At the GGA-PBEsol level, rutile GeO2 in P4_2/mnm, #136 (under biaxial strain of +1% in the (001) plane) shows an effective mass of electrons of 0.23 m₀.
At the DFT-LDA level, ZnSnO2 in P4mm, #99 shows a calculated smallest direct gap of 1.769 eV.
At the r²SCAN level, TaNbSi2 in R-3m, #166 shows a mean atomic volume of 16.9 Å³/atom.
According to MACE-MPA-0+D3(BJ) (machine-learned potential), Ga6P3As2Sb in P1 has an elastic Debye temperature θ_D of 333.7 K.
According to HSE, Cd4GeS6 in Cc, #9 (same cell size and shape as Cd4SiS6) has a calculated smallest direct gap of 2.525 eV. When unstrained Cd4GeS6 (Cc) is measured, the band gap is 2.52 eV.
According to GGA-PBE, Ga2O3 in R-3 (on the lattice of Al2O3) has a Hill shear modulus of 110.9 GPa, a Young's modulus E in the Hill approximation of 294.8 GPa, an elastic stiffness c11 of 520.3 GPa, an elastic stiffness c12 of 252.6 GPa and an elastic stiffness c13 of 187.6 GPa. In experiments on unstrained Ga2O3 (C2/m), the Young's modulus is 209.3 GPa (single crystal, resonant ultrasound spectroscopy). In experiments on unstrained Ga2O3 (β, C2/m), the shear modulus is 88 GPa (298 K, Voigt average of measured single-crystal stiffnesses).
At the GGA-PBEsol level, Fe3TeO6 in R3, #146 shows a formation energy per atom of -1.08 eV per atom.
According to PET-OMAD-S (machine-learned potential), ZrW2N3 in P-3m1 has a formation energy per atom of -0.62 eV per atom.
At the GGA-PBEsol level, YInN2 in Cm, #8 shows an effective mass of electrons of 0.17 m₀.
According to GGA-PBEsol, Ge2SiN4 in Pm (+2.4% shear strain between [001] and [010]) has an effective mass of electrons of 0.33 m₀.
According to rev-vdW-DF2, α-GeS has a mean atomic volume of 20.9 Å³/atom. Experimentally, it has a volume of 20.48 Å³/atom (diffraction).
At the PET-OMat-S (machine-learned potential) level, La2MnAlO6 in P4/mmm, #123 (remark: without LO-TO splitting) shows a top zone-centre optical mode of 679 cm^-1.
According to SevenNet-l3i5 (machine-learned potential), L1₀-ordered AuAg (under biaxial strain of +0.5% in the (100) plane) (remark: without LO-TO splitting) has a top zone-centre optical mode of 148 cm^-1.
At the HSE06@PBE level, K2SeBr6 in Fm-3m, #225 (uniaxial strain ε = +2% along [111]) shows a calculated smallest direct gap of 2.748 eV.
At the HSE level, SbGaN2 in P3m1, #156 shows a calculated smallest direct gap of 1.169 eV.
At the GFN1-xTB (tight binding) level, InGa4AlAs6 in P3m1, #156 shows a mean atomic volume of 23.9 Å³/atom.